Al2Pd3 (space group I4/mmm), neutral O interstitial, 25-atom cell / DFT (r2SCAN) / maximum host-atom displacement: 0.238 Å
RuCoNiCu (space group I-4m2), (100) surface, 5.3 Å film / DFT (r2SCAN) / work function φ: 4.93 eV
CuInTe2 (space group P-4m2) / PET-OMat-S+D3(BJ) (machine-learned potential) / volume per atom: 26.7 Å^3/atom [measured: CuInTe2 (I-42d): volume 29.33 Å³/atom (diffraction)]
silicon(IV) oxide (space group C2), neutral Va_Si defect (site 2 of 3), 24 atoms/cell / PBE+D3 / net magnetic moment of the simulation cell (spin only): 4 Bohr magnetons / maximum local spin moment: 0.649 Bohr magnetons
Ga4Se3S (space group Cm) / r²SCAN+D3(BJ) / volume per atom: 23.8 Å^3/atom
zincblende magnesium selenide, (110) surface, 10.5-Å-thick slab / DFT (PBEsol) / γ_surf: 0.51 J/m²
HgZn2SeTe2 (space group Imm2) / PET-MAD-S 1.6 (machine-learned potential) / volume per atom: 28.7 Å^3/atom
zinc monoxide (space group P42/mnm), (100) surface, 8.3-Å-thick slab / PBE0@PBE / calculated lowest direct bandgap: 3.694 eV [measured: bulk ZnO (P63mc): band gap 3.34 eV]
BeZnSe2 (space group I-42d), (110) surface, 9.7-Å-thick slab / HSE06@PBE / calculated band gap: 3.36 eV
aluminium, (001) surface, 10.0-Å-thick slab / WC (remark: doubtful) / DOS near EF (about ±0.2 eV): 0.435 states/eV per atom
Sb4SeTe5 (space group P2/m), two-dimensional structure, 3L / PBE+D3(BJ) / VBM depth below vacuum: 4.64 eV
HfTiSi4 (space group Amm2), neutral Si_Ti defect, 30 atoms/cell / DFT (PBE) / DOS near EF (about ±0.4 eV): 0.267 states/eV per atom
WTi5C6 (space group C2/m), (100) surface, 19.2-Å-thick slab / DFT (LDA) / γ_surf: 2.06 J/m²
MgGeP2 (space group I-42d), Sb substituting for Ge, 1 in 8 / DFT (PBEsol) / substitution energy: 1.46 eV
La2GaAlO6 (space group I4/m) / DFT (PBEsol) / hole effective mass (harmonic mean over directions): 1.218 mₑ
Ge3Sn (space group P3m1), neutral Va_Sn defect (site 2 of 2), 32-atom simulation cell, Ge-rich chemical potentials / AM05 (remark: doubtful: it includes the strain energy of another functional's geometry) / ΔEf: 1.10 eV